Experimentally, SrMgSn (Pnma) has a volume of 29.35 Å³/atom (diffraction). At the r²SCAN level, SrMgSn (Pnma) shows a cell volume per atom of 29.6 Å^3/atom. When DyAsO4 (I41/amd) is measured, the volume is 13.10 Å³/atom (diffraction). According to r²SCAN, DyAsO4 (I41/amd) has a cell volume per atom of 13.1 Å^3/atom. At the r²SCAN level, monoclinic Hf4Zr3B2C4N2 (#12) (NSP calculation) shows a cell volume per atom of 13.7 Å^3/atom. At the r2SCAN+rVV10 level, monoclinic AgCd2ScSe2S2 (#8) shows a cell volume per atom of 26.0 Å^3/atom.